Cl2InSe2Y, sheet by HSE06@PBE -> computed direct gap E_g,dir 3.379 eV
ZrS3 (space group P21/m), +2% biaxial strain in the (001) plane by r2SCAN+D3(BJ) -> computed band-gap energy 1.56 eV; vs observed: unstrained ZrS3 (ZrSe3 type, P21/m): optical gap 2.2 eV (optical absorption)
ordered Mo0.5W0.5N (space group P-6m2, hexagonal), at the lattice parameters of CrWN2 by DFT (PBEsol) -> computed band-gap energy 0.00 eV
Al3As2P (space group P3m1, trigonal) by MACE-MPA-0 (machine-learned potential) -> frequency of the lowest Γ-point optical mode (negative values denote imaginary frequencies) 73.97 cm^-1
scandium iron germanide ScFeGe (space group P-62m, hexagonal), collinear AFM, moments changing sign from one (0001) plane to the next by DFT (PBE) -> density 5.945 g/cm^3, avg. NN distance r_NN 2.582 Å
MoSe2Te2W (space group P3m1, trigonal), +1.5% [11-20] uniaxial strain, lateral dimensions fixed by RPBE -> computed direct gap E_g,dir 1.045 eV
columbite-type stannic oxide by HSE06@PBE -> computed band-gap energy 2.61 eV; vs observed: SnO2 (Pbcn): band gap 3.74 eV (film, optical transmission)
indium(III) oxide (space group Pnma, orthorhombic) by PBEsol+D3 (remark: doubtful: it includes the strain energy of another functional's geometry) -> structural energy difference relative to the Ia-3 form 198.5 meV/atom